Calculated properties

compound, symmetry, case, experiment, functional, remark, result
tetragonal TaCu2Ga3, P4/mmm, -, -, DFT-LDA, -, electronic DOS in a window of about ±0.2 eV centered on the Fermi energy 0.417 states/eV per atom
monoclinic Ga2IBr, C2/m, -, -, PET-OMat-S+D3(BJ) (machine-learned potential), -, bulk modulus B 14 GPa
Zr3TiS8, P1, -, -, DFT (PBEsol), -, frequency of the highest optical mode at Γ in the computed cell 399.2 1/cm; mixing energy relative to TiS2 and ZrS2 in the P21/c structure 12.21 meV/atom
AgGa3As2S2, P-4m2, -, -, DFT (r2SCAN), -, calculated bandgap energy 0.7 eV
TiSiC2, P3m1, "-3% uniaxial strain along [0001], other dimensions held", -, DFT (r2SCAN), -, energy difference ΔE with respect to the unstrained lattice 7.843 meV/atom; longitudinal stress in uniaxial tension (+) or compression (−) -6.965 GPa
hexagonal Mo4AlC2As, P-6m2, -, -, DFT (PBEsol), -, ρ(300 K) 52 μΩ·cm
orthorhombic V6Cu3Ag, Amm2, -, -, DFT-LDA, doubtful: it includes the strain energy of another functional's geometry, formation energy from the elements 0.1 eV atom⁻¹
trigonal MgZn3Se3Te, P3m1, -, -, DFT (PBEsol), -, elastic stiffness coefficient c13 34.24 GPa; elastic stiffness coefficient c33 102.2 GPa; elastic stiffness coefficient c44 17.85 GPa; Poisson's ratio (Hill) 0.324; polycrystalline longitudinal elastic wave velocity vl 4.149 km/s; polycrystalline transverse sound velocity 2.118 km/s
orthorhombic FePt2Ni, Cmmm, -, -, rev-vdW-DF2, -, total magnetic moment per atom 1.2 μB per atom
orthorhombic Ti2P2TeSe, Imm2, -, -, DFT (r2SCAN), -, mean atomic volume 18 Å3/atom
tetragonal RbK2H2F, I4/mmm, under biaxial strain of +0.75% in the (001) plane, -, HSE06+BSE, -, binding energy of the lowest zero-momentum exciton 1.261 eV; E_opt (first bright exciton) 3.677 eV; index of refraction n at a wavelength of 589 nm accounting for electron-hole attraction 1.819
trigonal RbSrSbCl6, P312, -, -, MS-B86bl, -, formation energy from the elements -1.6 eV atom⁻¹
rhombohedral Tl2Ga2Se3Te, R3m, -, -, r²SCAN+D3(BJ), without LO-TO splitting, highest optical phonon frequency at Γ 285 1/cm
tetragonal RhCu7, P4/mmm, -, -, DFT (PBEsol), -, bulk modulus B 181 GPa
cubic Lu6Al2O, Fm-3m, -, -, DFT (r2SCAN), doubtful, lowest optical-branch frequency at the BZ center (negative for an imaginary mode) 39.75 1/cm
monoclinic ReMo2S5Te, Cm, -, -, optB86b-vdW, -, calculated bandgap energy 0.0 eV
rhombohedral Sc2Co3Pt, R-3m, -, -, SevenNet-l3i5 (machine-learned potential), -, Hill shear modulus 45.61 GPa; E_VRH 124.4 GPa; elastic stiffness coefficient c11 234.9 GPa; elastic stiffness coefficient c12 124.4 GPa; elastic stiffness coefficient c13 116.9 GPa; elastic stiffness coefficient c33 191.1 GPa
orthorhombic GaAlPBi, Pmm2, -, -, DFT (PBEsol), -, mean atomic volume 25 Å3/atom
monoclinic Na4AuHCl2, P2/m, -, -, DFT (r2SCAN), without LO-TO splitting, highest optical phonon frequency at Γ 485 1/cm
3R-tungsten(IV) sulfide, R3m, -, "WS2 (P63/mmc): highest zone-centre phonon 438 cm⁻¹ (at 300 K, by infrared reflectance, on a pressed pellet)", vdW-DF-cx, without LO-TO splitting, highest optical phonon frequency at Γ 431 1/cm
FeZn2Cu, P4/mmm, -, -, hybrid DFT (HSE06), -, calculated bandgap energy 0.0 eV
rhombohedral Ru2GeO, R3m, -, -, DFT (r2SCAN), -, ρ 9.134 g/cm3; mean nearest-neighbour (NN) spacing 2.216 Å; unit-cell parameter a 2.866 Å; lattice constant c 22.30 Å; average Ru-site bond length (3 nearest neighbors) 2.216 Å
rhombohedral Cd3HgS4, R3m, -, -, DFT (r2SCAN), -, lowest optical-branch frequency at the BZ center (negative for an imaginary mode) 23.37 1/cm; 300 K lattice thermal conductivity (LTC) transverse to the c axis 2.997 W/m·K
Bi2Te3-type In2Te3, R-3m, +3% uniaxial strain along [11-20], "In2Te3 (tetradymite type, R-3m): a = 4.27, c = 29.65 Å (high-pressure phase); unstrained In2Te3 (sphalerite, F-43m): density 5.8 g/cm³ (high-temperature form)", r²SCAN+D3(BJ), -, lattice constant c 29.06 Å; ρ 6.528 g/cm3; mean nearest-neighbour (NN) spacing 2.917 Å; smallest first-neighbour distance of tellurium 2.870 Å; longest Te–X distance (X = first-shell neighbor) 3.186 Å; average lateral strain -1.058 %